Simulation summary

When HfV2N3 (space group P-6m2) is calculated with r²SCAN, the phonon-limited in-plane resistivity ρ_ab at 300 K is 31.39 μΩ cm, the c-axis ρ_e-ph at 300 K is 246.8 μΩ cm, the electron-phonon coupling strength λ is 0.328 and the electronic MFP λ_e (T = 300 K) is 5.133 nm.
We ran HSEsol on ZrCuIn (space group P63mc) and found that its elastic stiffness constant C33 is 173.9 GPa, its elastic stiffness constant C44 is 87.26 GPa, its Poisson's ratio from the Hill-averaged bulk and shear moduli is 0.244, its polycrystalline longitudinal sound velocity is 5.119 km s⁻¹, its transverse elastic wave velocity in the polycrystal is 2.978 km s⁻¹ and its elastic-constant Debye temperature T_D is 371.9 K.
When Sn₂PbSiO₈ (space group Cmmm) is calculated with r²SCAN, the volume is 11.3 Å3/atom.
When PbSiGe₆ (space group I4̄) ((001)-plane biaxial strain: +1%) is calculated with GGA-PBEsol, the computed energy gap is 0.00 eV.
When CdZn2SeTe2 (space group I-4m2) is calculated with GGA-PBEsol, the effective mass of electrons is 0.07 m0.
When Au₂SiS₃ (space group Cmc2₁) is calculated with SCAN+rVV10, the reciprocal of the direction-averaged inverse hole effective mass is 0.575 m0.
When Sb2S2Te (space group C2/m) is calculated with r2SCAN+D3(BJ), the highest phonon frequency at q = 0 for the cell used in the calculation is 262.4 cm^-1.
When CoAuNi (space group I4mm) is calculated with r²SCAN, the volume is 13.1 Å3/atom.
When Rb2CuBi (space group Cmcm) is calculated with GGA-PBEsol, the bulk modulus is 15 GPa.
We ran GGA-PBEsol on Cs₄ZnSb₂ (space group R3̄m) and found that its ΔH_f is -0.44 eV per atom.
When SnGeSiO₆ (space group P312) is calculated with GGA-PBEsol, the ΔH_f is -2.08 eV per atom.
We ran r²SCAN on Al₃GaS₄Te₂ (space group Cm) and found that its low-frequency dielectric constant is 7.7.
When BaLa₂Ir (space group R3m) is calculated with HSE, the DOS near E_F (about ±0.2 eV) is 0.817 states/eV per atom and the ⟨v_F⟩ is 3.427 10⁵ m/s.
We ran HSE on NiPt (space group R3̄m) and found that its volume is 13.6 Å3/atom.
When BaS₃ (space group Aea2) (+1.2% axial strain in the [010] direction) is calculated with GLLB-SC, the computed energy gap is 2.41 eV. As measured, BaS3 (P-421m) has a band gap of 2.51 eV (nanostructure, diffuse reflectance).
We ran OFR2 on Na₃VS₂Se₂ (space group Fmm2) and found that its effective mass of electrons is 1.02 m0.
When TaInS2 (space group P-6m2) (-1.2% uniaxial strain along [0001]) is calculated with r²SCAN, the resistivity–mean free path product in the basal plane is 19.08 10⁻¹⁶ Ω m², the out-of-plane (c-axis) ρλ product is 39.05 10⁻¹⁶ Ω m², the E(ε) − E(0) is 1.275 meV/atom and the uniaxial normal stress (compression negative) is -1.707 GPa.
We ran GGA-PBEsol on La₂Ag₂O₅ (space group C2/m) and found that its DOS near E_F (about ±0.2 eV) is 0.281 states/eV per atom.
We ran r2SCAN+D3(BJ)-ATM on Al5C3N (space group P63mc) (-0.5% uniaxial strain along [11-20]) and found that its computed energy gap is 1.10 eV. Measurements on unstrained Al5C3N (alloy, P63/mmc) find a band gap of 2.2 eV.
When TlPF6 (space group R-3) is calculated with PET-MAD-S 1.6 (machine-learned potential), the ΔH_f is -2.73 eV per atom.
When Sr2HfZrO6 (space group I4/m) is calculated with GGA-PBEsol, the ΔH_f is -3.39 eV per atom.
We ran PET-OMat-S (machine-learned potential) on In4GaBP6 (space group C222) (remark: without LO-TO splitting) and found that its ω_max(Γ) is 536 cm^-1.
We ran r²SCAN on SrBi2Sc2O7 (space group R32) and found that its ΔH_f is -2.51 eV per atom.
When KGeP (space group P3m1) is calculated with vdW-DF3-opt1, the reciprocal of the direction-averaged inverse hole effective mass is 0.321 m0.
We ran WC on CaZrN₂ (space group R3̄m) and found that its computed energy gap is 0.35 eV.
We ran MGGAC on NaAgS (space group F4̄3m) and found that its reciprocal of the direction-averaged inverse hole effective mass is 0.469 m0.
We ran GGA-PBEsol on Zr₄GeSi (space group I422) ((100)-plane biaxial strain: -1.5%) and found that its lowest zone-centre optic mode frequency (negative when imaginary) is 136.8 cm^-1.
We ran GGA-PBEsol on Mg₃SSeTe (space group Cm) and found that its effective mass of electrons is 0.20 m0.
We ran HISS on In₅As₂Sb₃ (space group Imm2) (biaxially strained by -4.5% in the (001) plane, cell otherwise fixed) and found that its computed energy gap is 0.83 eV. In the lab, unstrained InAs0.4Sb0.6 (alloy, F-43m) shows an optical gap of 0.1 eV (298 K, approximate composition of gap minimum; may be raised by Moss-Burstein shift, optical absorption).
We ran GGA-PBEsol on NbPd₂ (space group Immm) (remark: without LO-TO splitting) and found that its ω_max(Γ) is 200 cm^-1.
We ran optB86b-vdW on NiTe (space group R3̄m) and found that its DOS near E_F (about ±0.2 eV) is 0.684 states/eV per atom and its ⟨v_F⟩ is 5.020 10⁵ m/s.
We ran PET-OMAD-S (machine-learned potential) on ScGa4AlSb6 (space group P3m1) and found that its ΔH_f is -0.15 eV per atom.